| Crystal | Space group | System | experimental value | Theory | Remark | Volume [Å³/atom] |
|---|---|---|---|---|---|---|
| Ba2PbSnO6 | P4/mmm | +1% uniaxial strain along [110] | - | r2SCAN meta-GGA | - | 15.1 |
| 24R-carborundum | - | uniaxial strain ε = -0.75% along [11-20] | unstrained SiC (24-layer polytype, R3m): volume = 10.37 Å³/atom (diffraction) | Vashishta (force field) | - | 10.3 |
| In3GaPAs3 | Pmm2 | -3% biaxial strain in the (001) plane | - | PET-OMAD-S (machine-learned potential) | - | 25.4 |
| tetragonal titanium(IV) oxybromide (TiOBr2) | #123 | - | - | PET-OMat-S (machine-learned potential) | - | 25.1 |
| Li2ZnO4 | I41/amd | - | - | MACE-MPA-0 (machine-learned potential) | doubtful | 10.8 |
| orthorhombic TiSi2O6 | #21 | - | - | PET-OMAD-S (machine-learned potential) | - | 15.7 |
| trigonal Ge3C | #156 | biaxial ε∥ = +0.8%, (0001) plane | - | DFT (PBE) | - | 17.9 |
| monoclinic indium gallium antimonide (In5GaSb6) | #12 | - | - | DFT (PBE) | - | 28.2 |
| orthorhombic Ga2In2Se3Te | #42 | - | - | PET-OMat-S (machine-learned potential) | - | 28.1 |
| orthorhombic Ti2NF2Cl | #47 | - | - | DFT (PBEsol) | - | 13.2 |
| orthorhombic gold bismuth chloride (AuBiCl4) | #65 | at 1.5 GPa | - | PBE+D3(BJ) | - | 27.3 |
| trigonal Ga3InN3As | #156 | - | - | GFN1-xTB (tight binding) | - | 16.4 |
| monoclinic titanium platinum nickel silicide (TiPt2NiSi4) | #6 | uniaxial strain ε = +2.25% along [010] | - | MACE-MPA-0 (machine-learned potential) | - | 14.7 |
| trigonal Zn4S3O | #156 | biaxial ε∥ = +2%, (0001) plane | - | PBE+D3(BJ) | - | 18.3 |
| orthorhombic HfGeSi2O8 | #44 | biaxial ε∥ = +2%, (001) plane | - | PET-MAD-S 1.6+D3(BJ) (machine-learned potential) | - | 9.6 |
| cubic zinc metatitanate (ZnTiO3) | #221 | at 8 GPa | - | DFT (PBEsol) | - | 10.6 |
| monoclinic BST 50/50 (BaSrTi2O6) | #8 | biaxial ε∥ = +0.8%, (010) plane | - | DFT (PBEsol) | - | 12.5 |
| rhombohedral Pd3Fe intermetallic | #166 | - | - | CHGNet 0.3.0 (machine-learned potential) | - | 14.7 |
| cubic actinium dihydride (AcH2) | #225 | uniaxial strain ε = -0.75% along [111] | - | r²SCAN+rVV10 | - | 17.0 |
| hexagonal gadolinium niobium antimonide (Gd3NbSb5) | #193 | - | - | PBE+U | - | 26.0 |
| TiAl2 | Cmmm | +2% uniaxial strain along [010] | unstrained TiAl2 (Cmmm): volume = 16.09 Å³/atom (diffraction) | DFT-LDA | - | 15.3 |
| monoclinic tin silicide (Sn11Si) | #8 | - | - | r2SCAN meta-GGA | - | 33.9 |
| tetragonal calcium cadmium oxide (CaCdO2) | #123 | - | - | WC | - | 14.3 |
| monoclinic Si3GeO8 | #12 | - | - | MACE-MPA-0+D3(BJ) (machine-learned potential) | - | 8.3 |